We ran PBE on CoRh6Mn5C3 (space group #51) and found that its atomic volume is 12 Å3/atom. When SnGe (space group P63/mmc) is calculated with r2SCAN, the atomic volume is 24 Å3/atom. We ran PET-OMAD-S (machine-learned potential) on AlIn5N2Sb4 (space group #156) and found that its atomic volume is 26 Å3/atom. When ordered Ge0.25Si0.75 (space group #146) is calculated with GFN1-xTB (tight binding), the atomic volume is 23 Å3/atom. We ran r2SCAN on ordered AlP0.75As0.25 (space group #8) (-1.2% uniaxial strain along [010]) and found that its atomic volume is 21 Å3/atom. We ran GFN1-xTB (tight binding) on ordered Ge0.125Si0.875 (space group #38) (+1% uniaxial strain along [001]) and found that its atomic volume is 22 Å3/atom. When CaSrTi2O6 (space group P4/mmm) is calculated with SevenNet-0 (machine-learned potential), the atomic volume is 12 Å3/atom. When Ni5CoIr2Si8 (space group #6) (at 6 GPa) is calculated with PET-OMAD-S (machine-learned potential), the atomic volume is 12 Å3/atom. We ran PET-OMat-S (machine-learned potential) on Al9Pt2 (space group #14) and found that its atomic volume is 17 Å3/atom. When ordered Ga0.75Al0.25P (space group #38) (at 3 GPa) is calculated with PBE+D3, the atomic volume is 20 Å3/atom. We ran PET-MAD-S 1.6 (machine-learned potential) on Ga6PtIr (space group #187) (at 4 GPa) and found that its atomic volume is 16 Å3/atom. Experimentally, unstrained BN (F-43m) has a volume of 5.91 Å³/atom (diffraction). We ran rev-vdW-DF2 on BN (space group #42) (-2% uniaxial strain along [001]) and found that its atomic volume is 9 Å3/atom. We ran PBE on ordered ZnS0.2Te0.8 (space group #160) and found that its atomic volume is 28 Å3/atom. We ran MACE-MPA-0 (machine-learned potential) on InCuNi (space group #156) and found that its atomic volume is 15 Å3/atom. We ran MACE-MPA-0 (machine-learned potential) on Cd2Zn2SeTe3 (space group #160) and found that its atomic volume is 32 Å3/atom. In experiments on unstrained In2RuLi (Fm-3m), the volume is 16.69 Å³/atom (diffraction). When In2RuLi (space group #225) (+3% biaxial strain in the (110) plane) is calculated with SevenNet-0 (machine-learned potential), the atomic volume is 18 Å3/atom. We ran PBEsol on IrRuO4 (space group #65) (-0.75% biaxial strain in the (100) plane) and found that its atomic volume is 10 Å3/atom. We ran MACE-MPA-0 (machine-learned potential) on MnMg4O5 (space group #139) and found that its atomic volume is 10 Å3/atom. We ran PBE+D3(BJ) on NbSeTe (space group #156) (-3.6% biaxial strain in the (0001) plane) and found that its atomic volume is 22 Å3/atom. When Zr2Y2O5Se2 (space group #139) (at 4 GPa) is calculated with optB88-vdW, the atomic volume is 17 Å3/atom. When wurtzite Si0.5Ge0.5 (space group #186) is calculated with SCAN, the atomic volume is 21 Å3/atom. Experiment gives YLiF4 (I41/a) a volume of 11.93 Å³/atom (diffraction). We ran PBE on YLiF4 (space group #166) and found that its atomic volume is 13 Å3/atom. When AlSc2Y2N5 (space group #160) is calculated with PET-OMAD-S (machine-learned potential), the atomic volume is 12 Å3/atom. We ran rev-vdW-DF2 on PbZnO2 (space group #99) (+0.8% uniaxial strain along [110]) and found that its atomic volume is 16 Å3/atom. Measurements on unstrained ZnO (P63mc) find a volume of 11.80 Å³/atom (diffraction). We ran PBEsol on rock-salt ZnO (space group Fm-3m) (+0.5% biaxial strain in the (001) plane) and found that its atomic volume is 10 Å3/atom. We ran PBEsol on AlGaInP3 (space group #8) (+1.6% biaxial strain in the (100) plane) and found that its atomic volume is 22 Å3/atom. We ran PBEsol on SnMoS4 (space group #65) (at 1 GPa) and found that its atomic volume is 21 Å3/atom. We ran PBEsol on Sn2NiCu3Ag2 (space group #38) (+2% biaxial strain in the (001) plane) and found that its atomic volume is 15 Å3/atom. We ran SevenNet-0 (machine-learned potential) on Co2CrTiSb2 (space group #160) (+1% uniaxial strain along [11-20]) and found that its atomic volume is 17 Å3/atom. When VTiO4 (space group #14) (-1% biaxial strain in the (001) plane) is calculated with r2SCAN, the atomic volume is 10 Å3/atom. When MoWCSi (space group #156) (-1% biaxial strain in the (0001) plane) is calculated with PBE, the atomic volume is 13 Å3/atom. We ran GFN1-xTB (tight binding) on InAl2P3 (space group P3m1) (+2% uniaxial strain along [1-100]) and found that its atomic volume is 23 Å3/atom.